Calculated properties

When Cu5SbTe2 [I4/mmm] is calculated with r2SCAN+rVV10, the lowest optical phonon frequency at Γ (imaginary shown as negative) is 51.17 cm^-1. When CoNiP [P4/nmm] is calculated with r2SCAN, the lowest optical phonon frequency at Γ (imaginary shown as negative) is 87.96 cm^-1. We ran TM on Nb2VZn [P4/mmm] and found that its density of states N(E) averaged over approximately E_F ± 0.2 eV is 0.868 states/eV per atom and its average electron speed at the Fermi level is 3.273 10⁵ m/s. We ran TPSS on ScGa2AlN4 [Cmmm] (+3% biaxial strain in the (010) plane) and found that its strain energy is 16.33 meV per atom and its ⟨σ_∥⟩ (tension positive) is 8.607 GPa. We ran r2SCAN on white tin (Sn) (-1.2% uniaxial strain along [100]) and found that its lowest optical phonon frequency at Γ (imaginary shown as negative) is 47.17 cm^-1, its dimensionless electron–phonon coupling λ_el-ph is 0.793 and its electronic mean free path at T = 300 K is 8.649 nm. Experimentally, unstrained Sn (I41/amd) has an electron–phonon coupling constant of 0.72 (inversion of superconducting tunnelling spectra). When Sc2AgAl [P4/mmm] is calculated with PET-OMat-S (machine-learned potential) (remark: without LO-TO splitting), the highest phonon wavenumber at q = 0 (without LO–TO splitting) is 277 cm^-1. We ran r2SCAN on MgScTa [P3m1] and found that its heat of formation is 0.2 eV per atom. When Ir7Rh [Fm-3m] is calculated with HSE12s+SOC, the density of states N(E) averaged over approximately E_F ± 0.2 eV is 0.769 states/eV per atom.